We ran r²SCAN+D4 on Al4SbSiTe3 in No. 12 and found that its G-modulus is 17 GPa and its modulus of elasticity in tension is 42 GPa.

When Hf2N4Zr in No. 63 is calculated with r2SCAN, the density is 9.99 g/cm3, the signed distance to the hull of all other phases (positive above) is -5 meV atom⁻¹ and the cohesive energy is 7.22 eV per atom.

We ran r2SCAN on GaGePd2 in No. 4 and found that its V/N is 15 Å^3/atom.

When the (011) surface plane of AlOSnTaTi5 in No. 31 is calculated with r2SCAN, the specific surface energy is 1.9 J/m^2.

When VO in Cmcm is calculated with r²SCAN+U, the G-modulus is 109 GPa and the modulus of elasticity in tension is 272 GPa.

We ran a learned potential, on slabs that it relaxed and DFT didn't on BaPd5Si in No. 123 and found that its ⟨γ⟩_Wulff (MLIP-relaxed slabs, not DFT-relaxed) is 1.00 J/m^2, its area fraction of the dominant facet family in the Wulff shape (MLIP-relaxed slabs, no DFT relaxation) is 45 %, its equilibrium crystal shape (ECS) flatness (slabs relaxed by ML potential, not DFT) is 1, its equilibrium morphology elongation (slabs optimised with an ML potential, not with DFT) is 1.24 and its sphericity of the equilibrium crystal shape from slabs relaxed with a machine-learning potential rather than DFT is 0.92.

When NbPtAl in F-43m (elements: metals) is calculated with r2SCAN, the lowest formation energy of an AB + BA antisite defect pair is 3.51 eV.

When pyrochlore Mn2O7Y2 is calculated with HSE06, the V/N is 11 Å^3/atom. In experiments on it, the volume is 11.03 Å³/atom (diffraction).

We ran r2SCAN on Al3Be3Ir5Os3Sn5Ta8 in No. 160 and found that its bulk elastic modulus is 201 GPa.

When LiO2Tl in No. 141 is calculated with r²SCAN+rVV10, the computed energy gap is 0.6 eV.

When Hf2Sn in No. 194 is calculated with r2SCAN, the net magnetization is 0.0 μB per atom.

When the (051) surface plane of Ga2Ir5Li2Mg2Nb5Zn4 in No. 44 is calculated with r2SCAN (remark: may be polar), the specific surface energy is 2.0 J/m^2.

When B16WZr7 in No. 166 is calculated with r2SCAN, the G-modulus is 238 GPa and the modulus of elasticity in tension is 543 GPa.

We ran r²SCAN+rVV10 on RaB2O4 in R-3 and found that its density is 4.96 g/cm3, its signed distance to the hull of all other phases (positive above) is 26 meV atom⁻¹ and its cohesive energy is 6.55 eV per atom.

We ran r2SCAN on AuPd3 in No. 194 (remark: the magnetic order is undecided) and found that its net magnetization is 0.2 μB per atom.

We ran r²SCAN+rVV10 on the (001) surface of Sr2PtBON in P4/nmm and found that its specific surface energy is 0.8 J/m^2.